Task: estimate the MACE-MPA-0 (machine-learned potential) result for the point defect Ca_Ti in LiNbO3-type zinc metatitanate [R3c] (1/8 substitution).
Answer: energy of substitution 4.1 eV

Task: estimate the DFT (PBEsol) result for InKCl3 [R3].
Answer: c13 15.55 GPa, c33 18.76 GPa, c44 8.98 GPa and ν (Hill average) 0.356

Task: estimate the DFT-LDA result for a neutral Sb vacancy in CsKAgSb [P21/m] (32-atom cell, from the pure elements) (remark: doubtful: it includes the strain energy of another functional's geometry).
Answer: E_form 2.8 eV

Task: estimate the r²SCAN+rVV10 result for the point defect Ni_Pt (site 1 of 5) in Sn3InPt12 [P4/mmm] (1/24 substitution).
Answer: energy of substitution 0.5 eV

Task: estimate the DFT-LDA result for a nanosheet of ordered WS1.5Te0.5 [C2/m] (2-layer slab) (remark: doubtful).
Answer: m_e* 0.47 mₑ

Q: What does DFT (r2SCAN) give for the (001) surface plane of NiRhY4 [C2/c] (thickness t = 10.1 Å)?
A: The work function is 2.9 eV.

Q: What does HISS give for the (010) surface plane of Pb5SSe2Te2 [I4mm] (thickness t = 9.3 Å)?
A: The ionization energy is 4.9 eV.

Q: What does MACE-MPA-0 (machine-learned potential) give for Ti3Sc [Cmcm]?
A: The wavenumber of the lowest-lying optical phonon at the Brillouin zone centre (negative if imaginary) is 109.3 cm⁻¹.

Q: What does DFT (r2SCAN) give for the point defect Sb_Si in Cd4SiSe6 [Cc] (1/4 substitution)?
A: The energy of substitution is 2.2 eV.

Q: What does r²SCAN+rVV10 give for the point defect In_Tl (site 1 of 2) in Tl3FrI4 [Cmmm] (1/12 substitution) (remark: doubtful: it includes the strain energy of another functional's geometry)?
A: The energy of substitution is 0.5 eV.

Task: estimate the hybrid DFT (HSE06) result for Cd4MgSeTe4 [Cm].
Answer: unit-cell parameter a 15.14 Å, cell length b 4.572 Å, lattice constant c 11.18 Å, D_calc 5.246 g/cm3, mean nearest-neighbour distance 2.754 Å and cell angle beta (conventional cell) 119.6 degrees

Q: What does DFT-LDA give for BiTaO4 [Cm]?
A: The calculated direct band gap is 3.354 eV.
Experimentally, BiTaO4 (P-1) has a band gap of 3.06 eV (powder, UV-vis diffuse reflectance).

Q: What does PET-OMat-S (machine-learned potential) give for Ga3AlNi4Mn4Nb4 [P-43m]?
A: The transverse wave speed c_T in a polycrystalline solid is 2.440 km/s and the Debye temperature (elastic) is 344.3 K.

Task: estimate the GAM result for the neutral point defect V_H (2-fold site) in AlK2H5 [P4/mmm] (32-site supercell, all Δμ = 0 relative to the elemental phases) (remark: doubtful: it includes the strain energy of another functional's geometry).
Answer: E_form 1.1 eV

Q: What does PBEsol+U give for the point defect Ti_Sc in Ni2ScAsO6 [R3] (1/4 substitution)?
A: The total magnetization of the cell is 1 μ_B and the maximum spin magnetic moment on a single atom is 1.714 μ_B.

Task: estimate the OFR2 result for the neutral point defect V_Te (site 2 of 2) in Pt4SSe5Te2 [Pm] (24-site supercell, all Δμ = 0 relative to the elemental phases) (remark: doubtful: it includes the strain energy of another functional's geometry).
Answer: E_form 1.9 eV

Q: What does BEEF-vdW give for a neutral La vacancy (next to 6 B, 2 La and 12 Ni) in LaNi3GaB [P-31m] (36-atom cell)?
A: The near-Fermi-level density of states (DOS, window half-width ≈ 0.4 eV) is 0.485 states/eV per atom.

Q: What does DFT (PBEsol) give for the neutral point defect V_Sr (next to 5 Ga and 3 Pd) in Ga3PdSr3 [P-1] (28-site supercell, all Δμ = 0 relative to the elemental phases)?
A: The E_form is 2.2 eV.

Q: What does DFT (r2SCAN) give for the neutral point defect Ni_Ga in Ga2Ni3La2 [P21/m] (28-site supercell, all Δμ = 0 relative to the elemental phases)?
A: The E_form is 0.9 eV.

Q: What does hybrid DFT (HSE06) give for a slab cut parallel to the (11-20) plane of PdBaP (thickness ≈ 8 Å, indices referred to the ordered cell) (remark: doubtful: this k-mesh is coarse for a metal)?
A: The work function is 3.2 eV.

Q: What does HSE12 give for Sn2Ge2SeTe3 [P-1]?
A: The calculated electronic band gap is 0.5 eV.

Task: estimate the RS-DDH result for the neutral point defect V_P in Ba3Sb2P [P-62m] (36-atom simulation cell).
Answer: maximum spin magnetic moment on a single atom 0.015 μ_B

Task: estimate the r²SCAN+SOC result for the (101) surface plane of Pd5ZrSc4 [P4/mmm] (thickness t = 9.5 Å) (remark: doubtful: it includes the strain energy of another functional's geometry).
Answer: E_surf 1.7 J/m^2

Q: What does hybrid DFT (HSE06) give for the (001) surface of VCr3 [Cmcm] (4.0 Å film)?
A: The near-Fermi-level density of states (DOS, window half-width ≈ 0.2 eV) is 0.750 states/eV per atom.

Task: estimate the DFT-LDA result for the (100) surface of MoCr4 [I4/m] (16.1 Å film) (remark: doubtful: it includes the strain energy of another functional's geometry).
Answer: E_surf 3.6 J/m^2

Q: What does DFT-LDA give for the (11-20) surface of Ni2AgAl3 [P3m1] (4.2 Å film) (remark: doubtful: it includes the strain energy of another functional's geometry)?
A: The E_surf is 1.7 J/m^2.

Task: estimate the r²SCAN+D3(BJ) result for CdCl2-type anhydrous magnesium chloride.
Answer: m_e* 0.38 mₑ

Q: What does MACE-MPA-0 (machine-learned potential) give for the (100) surface of Nb3WMo2 [Cmmm] (6.8 Å film) (remark: doubtful: the cells may differ in a second way, such as a distortion that only some of them made, so their differences needn't come from the stated change)?
A: The E_surf is 2.6 J/m^2.

Q: What does DFT (r2SCAN) give for Cr3Si-type AlMo3?
A: The near-Fermi-level density of states (DOS, window half-width ≈ 0.4 eV) is 0.435 states/eV per atom.

Q: What does AK13 give for Co2Ca3O6 [R-3c]?
A: The maximum spin magnetic moment on a single atom is 2.853 μ_B.
Experimentally, it has an ordered moment of 5.25 μB (trigonal, single crystal, for Co, magnetometry).

Q: What does hybrid DFT (HSE06) give for the point defect Li_Ni (site 4 of 4) in Ni7Pt3Fe4 [P4/mmm] (with 14.3% lithium)?
A: The near-Fermi-level density of states (DOS, window half-width ≈ 0.4 eV) is 0.380 states/eV per atom, the DOS spin polarization near E_F is -36.61 %, the total magnetization of the cell is 19.45 μ_B and the maximum spin magnetic moment on a single atom is 3.414 μ_B.

Q: What does r²SCAN+D3(BJ) give for the neutral point defect V_Ti in SnTi2Ba3O9 [Cmm2] (30-site supercell, all Δμ = 0 relative to the elemental phases)?
A: The E_form is 16.0 eV.